DFT results

Crystal  Space group  Case  Theory  Result  observed
Ir3In  Pm-3m  -  AM05  density of states within about 0.2 eV of the Fermi level 1.020 states/eV per atom; shear modulus (Hill average) 98.56 GPa; Young's modulus (Hill average) 264.9 GPa; elastic constant C11 356.1 GPa; elastic constant C12 245.8 GPa; elastic constant C44 145.3 GPa  -
Au3PdSn4  P2/m  -  PBE  density of states within about 0.2 eV of the Fermi level 0.343 states/eV per atom  -
Nb2Si3C5  R3m  at 6 GPa  PBEsol  density of states within about 0.2 eV of the Fermi level 0.243 states/eV per atom  -
SnWS3Se  P3m1  -  vdW-DF  density of states within about 0.2 eV of the Fermi level 0.274 states/eV per atom  -
perovskite KCoF3  Pm-3m  on the lattice of KCrF3  PBEsol  density of states within about 0.2 eV of the Fermi level 0.982 states/eV per atom; spin polarisation near the Fermi level -100 %; largest spin moment on one atom 2.698 μB  unstrained KCoF3 (Pm-3m): ordered moment 3.33 μB (powder, for Co, neutron diffraction)
SrRuO3  Imma  +1.5% biaxial strain in the (001) plane  PBE  density of states within about 0.2 eV of the Fermi level 0.394 states/eV per atom; spin polarisation near the Fermi level -55.17 %; largest spin moment on one atom 1.065 μB; energy relative to the unstrained cell 4.419 meV/atom; mean in-plane stress, positive in tension 3.721 GPa  unstrained SrRuO3 (Pnma): ordered moment 1.4 μB (for Ru, neutron powder diffraction)
Ga2AlNAs2  P3m1  -  SCAN  density of states within about 0.2 eV of the Fermi level 0.093 states/eV per atom  -
RuNiTi2  P4/mmm  at 6 GPa  revPBE  density of states within about 0.2 eV of the Fermi level 1.022 states/eV per atom  -